DFT results

GGA-PBE run on MnNiCl4, 2D sheet finished: largest local magnetic moment (spin contribution) = 4.616 μ_B
GGA-PBEsol run on Sr2HfTiO6 (1 0 0) surface in I4/m, 8.4 Å thick film finished: electron affinity = 3.19 eV
HSE03 run on rutile HfO2 in P42/mnm, (001) surface, 6.4 Å film finished: electron affinity = 2.04 eV; vs experiment: HfO2 (phase not stated): electron affinity = 2.5 eV
GGA-PBEsol run on Mg3HgZn4S8 in R3m finished: mean atomic volume = 21.2 A^3/atom
GGA-PBE run on 1T-titanium diselenide, 2D sheet, 4L finished: work function Φ = 5.35 eV
GGA-PBE run on palladium (Pd) finished: polycrystalline longitudinal elastic wave velocity vl = 4.331 km/s, speed of sound (shear waves, polycrystal) = 1.826 km/s, elastic Debye temperature θD = 247.9 K; vs experiment: longitudinal speed of sound = 4.68 km/s, transverse speed of sound = 1900 m/s (fcc), Debye temperature = 278.3 K (polycrystal, calorimetric, Heat capacity at 1.4-4.2 K)
DFT-LDA run on Ge2STe in Pm, neutral Te-site vacancy, +0.8% biaxial strain in the (001) plane of the ordered structure, 32-atom supercell finished: calculated maximum gap around the Fermi energy = 0.362 eV, calculated occupied-unoccupied gap = 0.362 eV
HSE06@PBE run on zinc dichloride (ZnCl2) in R-3m, 2D sheet, 3L finished: calculated band gap = 5.75 eV
r2SCAN meta-GGA run on CsAg3S2 in C2/m finished: formation energy per atom = -0.53 eV per atom
GGA-PBE run on CoNiGeSi (1 0 0) surface in P21, 4.6 Å thick film finished: electronic DOS in a window of about ±0.2 eV centered on the Fermi energy = 0.674 states/eV per atom
r2SCAN meta-GGA run on HfTiN2 in P4/mmm, P incorporated on the N sublattice (next to 2 Hf and 4 Ti), 12.5% P doping finished: electronic DOS in a window of about ±0.4 eV centered on the Fermi energy = 0.279 states/eV per atom
HSE06@PBE run on MgZnO2 (11-20) surface in R-3m, 7.5 Å thick film finished: ionization potential = 6.05 eV
PET-OMAD-S (machine-learned potential) run on AlGa3As4 in Pm-3m finished: mean atomic volume = 18.5 A^3/atom
GGA-PBE run on Ge7Si3 in Cm, neutral Si vacancy (site 1 of 2), 30-atom cell, Ge-rich (remark: doubtful: it includes the strain energy of another functional's geometry) finished: defect formation energy = 2.03 eV
CHGNet 0.3.0 (machine-learned potential) run on FeNiB2 in Amm2, (010) surface, 7.0 Å film finished: surface energy γ = 1.56 J m-2
GGA-PBEsol run on Hf3N4 in I-43d, neutral Cu interstitial, 28-atom cell, N-rich finished: defect formation energy = 2.18 eV
rev-vdW-DF2 run on Ba5Ge3 in P4/ncc, neutral Ge interstitial, 32-atom cell finished: electronic DOS in a window of about ±0.4 eV centered on the Fermi energy = 0.622 states/eV per atom
r2SCAN meta-GGA run on GaInO3 in R32 finished: mean atomic volume = 11.2 A^3/atom; vs experiment: GaInO3 (P63/mmc): volume = 11.42 Å³/atom (diffraction)
GGA-PBEsol run on SiGe in P63mc, (10-10) surface, 6.8 Å film, hydrogen-capped finished: ionization potential = 4.54 eV
HSE06 hybrid DFT run on CuTe2I (1 1 0) surface in P21/c, 8.0 Å thick film (remark: doubtful: the step to a band edge, which was taken from another method's bands, may not hold here) finished: ionization potential = 5.57 eV
PET-OMat-S (machine-learned potential) run on zirconium titanate (ZrTiO4) in P2/c finished: mean atomic volume = 13.2 A^3/atom
GGA-PBE run on Ge11Si in P3m1, neutral Ge vacancy (site 6 of 11), 48-atom cell finished: average nearest-neighbor outward relaxation at the defect site = -0.183 angstrom, largest host-atom relaxation distance = 0.576 angstrom
GGA-PBEsol run on VNbN2 (11-20) surface in P-6m2, 4.3 Å thick film finished: surface energy γ = 3.20 J m-2
MACE-MPA-0 (machine-learned potential) run on PtPdSi in F-43m, Ag incorporated on the Pd sublattice, 1 of 8 replaced finished: energy of substitution = 1.54 eV
PBE+D3(BJ) run on arsenic(III) telluride (As2Te3) in C2/m finished: mean spacing of neighbouring layers = 6.989 angstrom
DFT-LDA run on cerium monotelluride (CeTe) in Pm-3m, (1 1 0) slab, 10.6 Å thick film finished: average nearest-neighbor distance = 3.199 angstrom, separation of the film's two opposite outermost atomic planes = 8.167 angstrom, shortest interatomic distance = 3.142 angstrom
PET-OMat-S (machine-learned potential) run on TiCrN2 in P4/mmm finished: lowest ω_opt(Γ) (< 0 if imaginary) = 82.70 cm-1
r2SCAN meta-GGA run on gallium bismuthide (GaBi), (110)-oriented film, approximately 11 Å thick, with As on the outermost Bi sites (remark: doubtful) finished: electronic DOS in a window of about ±0.2 eV centered on the Fermi energy = 0.042 states/eV per atom
GGA-PBE run on CdHgS2 in Cm, Mn substituting for Cd, under +0.8% of biaxial strain in the (10-10) plane, 25% Mn finished: cell spin magnetic moment = 5 μ_B, largest local magnetic moment (spin contribution) = 4.046 μ_B
GGA-PBEsol run on gallium(II) telluride (GaTe), Si incorporated on the Ga sublattice (site 2 of 3) in a sheet, 16.7% Si doping finished: unit cell dimension a = 4.142 angstrom, b = 23.14 angstrom, geometric thickness (center to center of the outermost atoms) = 5.435 angstrom, ⟨d⟩ from the doped site to its 4 NNs = 2.573 angstrom, relative variation of the area per atom = 0.517 %
HSE06 hybrid DFT run on zinc-blende boron phosphide (1 1 0) surface in F-43m, 4.8 Å thick film finished: work function Φ = 6.37 eV
PBE+D3(BJ) run on HfTaTe4 in P2/m, 2D sheet, 2L finished: work function Φ = 4.46 eV